Calculated properties

Measurements on InP (F-43m) find a volume of 25.27 Å³/atom (diffraction). We ran DFT-PBEsol on indium phosphide and found that its volume is 25 A^3/atom.

When tetragonal TaWSi4 (P4/mmm) is calculated with DFT-r2SCAN, the volume is 14 A^3/atom.